First-principles data

HfMoN2 in #187, under biaxial strain of -4.5% in the (0001) plane, other dimensions fixed | PET-OMAD-S (machine-learned potential) (remark: without LO-TO splitting) | highest zone-center phonon frequency: 721 cm-1
SrPbTi2O6 in #99, at the lattice parameters of CaPbTi2O6 | DFT (PBE) | calculated smallest direct gap: 2.155 eV
LuBi2O4Cl in #123, -1% equibiaxial strain in (001) | HSE06@PBE | calculated smallest direct gap: 3.020 eV
anatase TiO2 in #141, -2.4% equibiaxial strain in (001) | PET-OMAD-S (machine-learned potential) | volume: 11.2 Å³/atom; vs measured: unstrained TiO2 (I41/amd): volume = 11.37 Å³/atom (298 K, diffraction)
VCuBr2F in #10, under 2.5 GPa pressure | r2SCAN meta-GGA | net magnetic moment: 0.60 μB/atom
WC-type MoN in #187 | SevenNet-0 (machine-learned potential) | elastic constant C44: 101.7 GPa | Poisson's ratio (Hill average): 0.359 | longitudinal speed of sound in a polycrystal: 7.235 km/s | transverse speed of sound in a polycrystal: 3.396 km/s | elastic Debye temperature: 523.7 K
Co2InCu in #8, at the lattice parameters of Co2AgCu | DFT (PBEsol) | density of states within about 0.2 eV of the Fermi level: 0.969 states/eV per atom | mean Fermi velocity: 2.420 10⁵ m/s | spin polarisation near the Fermi level: -57.06 % | largest spin moment on one atom: 1.389 μB
Sc2Ta2Al3 in #191, -0.5% equibiaxial strain in (0001) | r2SCAN meta-GGA | density of states within about 0.2 eV of the Fermi level: 0.535 states/eV per atom